Within MACE-MPA-0 (machine-learned potential), CoNi3Se4 (cobalt nickel selenide) (P-43m) (biaxially strained by -0.5% in the (110) plane) is found to have a volume of 18.7 Å³ per atom. Within LDA, Mn3N (P6322) (+1.6% biaxial strain in the (10-10) plane) is found to have a net moment of 1.87 μB per atom. SrCa4Ag5 (P4/mmm) was studied in r2SCAN, where its density of states within about 0.2 eV of the Fermi level equals 0.680 states/eV per atom. Within non-SCC DFTB+LJ (tight binding), C27H22N2O (P-1) (at 3 GPa) is found to have a calculated band gap of 2.40 eV. Within PET-OMAD-S (machine-learned potential), Sc8Ge2N2Se3S (C2/m) is found to have a bulk modulus of 100 GPa. AlSb (aluminum antimonide) (Cmcm) was studied in WC, where its volume equals 23.0 Å³ per atom. As measured, AlSb (F-43m) has a volume of 28.86 Å³/atom (diffraction). Ba3La3InO9 (R3) was studied in r2SCAN, where its energy of formation equals -3.05 eV per atom. Cd3SnTe4 (Pm-3m) was studied in LDA, where its density of states within about 0.2 eV of the Fermi level equals 0.209 states/eV per atom. Within LDA, PbGe3C2 (P3m1) (remark: doubtful) is found to have a density of states within about 0.2 eV of the Fermi level of 0.124 states/eV per atom. Ba2PH (P4/nmm) (in the Ba2AsH lattice) was studied in TASK, where its calculated smallest direct gap equals 1.847 eV. In2Sn (Fm-3m) (on the lattice of In2Ge) was studied in LDA, where its mean Fermi velocity equals 9.553 10⁵ m/s. CoPdNi (Imm2) (-0.8% biaxial strain in the (001) plane) was studied in PBEsol, where its density of states within about 0.2 eV of the Fermi level equals 0.929 states/eV per atom, its mean Fermi velocity equals 3.116 10⁵ m/s, its spin polarisation near the Fermi level equals -69.78 %, its largest spin moment on one atom equals 1.846 μB, its magnetocrystalline anisotropy (positive for an easy axis) equals -0.012 meV/atom and its magnetocrystalline anisotropy per volume (positive for an easy axis) equals -0.165 MJ/m³. Within SevenNet-0 (machine-learned potential), the Ba-Pd-Li-Ga compound BaPdLiGa (R3m) is found to have a shear modulus (Hill average) of 12.51 GPa, a Young's modulus (Hill average) of 33.92 GPa, an elastic constant C11 of 71.06 GPa, an elastic constant C12 of 44.34 GPa, an elastic constant C13 of 26.47 GPa and an elastic constant C33 of 40.83 GPa. Within HISS, OsS2Br12 (C2/m) (pressure: 1 GPa) is found to have a net moment of 0.13 μB per atom. Within r2SCAN, PbHg3Te4 (I-42m) is found to have a calculated band gap of 0.51 eV. K2AuAgTe2 (potassium gold silver telluride) (C2/m) was studied in r2SCAN, where its median energy of the optical transitions equals 4.296 eV. Within SOGGA, stannite Cu2CdSnS4 (I-42m) (+1% uniaxial strain along [110]) is found to have an energy relative to the unstrained cell of 0.444 meV/atom and a uniaxial stress, positive in tension of 0.754 GPa. the Ti-Mo compound Ti3Mo4 (I4/mmm) (biaxially strained by +0.8% in the (001) plane) was studied in r2SCAN, where its density of states within about 0.2 eV of the Fermi level equals 1.012 states/eV per atom, its energy relative to the unstrained cell equals 2.280 meV/atom and its mean in-plane stress, positive in tension equals 2.815 GPa. Within HISS, the Sr-Rh-Ag compound Sr4RhAg3 (R-3m) is found to have a density of states within about 0.2 eV of the Fermi level of 0.434 states/eV per atom, a shear modulus (Hill average) of 14.72 GPa, a Young's modulus (Hill average) of 38.23 GPa, an elastic constant C11 of 48.69 GPa, an elastic constant C12 of 24.67 GPa and an elastic constant C13 of 20.40 GPa. Li4NiPtSe4 (lithium nickel platinum selenide) (Cm) was studied in HSE06, where its calculated smallest direct gap equals 2.286 eV. tetragonal SiS2 (I-42d) was studied in PBEsol+D3(BJ), where its calculated band gap equals 2.52 eV. Within PBEsol+DMFT, HoCoC (holmium cobalt carbide) (P42/mmc) is found to have a largest lasting moment of a d shell in the paramagnet of 0.600 μB, a largest instantaneous moment of a d shell of 1.526 μB and a mass enhancement of the quasiparticles of 2.115. the Sc-Ag-In compound Sc5Ag4In (P4/mmm) (biaxially strained by +0.75% in the (001) plane) was studied in WC, where its density of states within about 0.2 eV of the Fermi level equals 0.883 states/eV per atom. the W-Rh compound WRh3 (Pm-3m) was studied in PBEsol, where its density of states within about 0.2 eV of the Fermi level equals 0.723 states/eV per atom and its mean Fermi velocity equals 3.959 10⁵ m/s.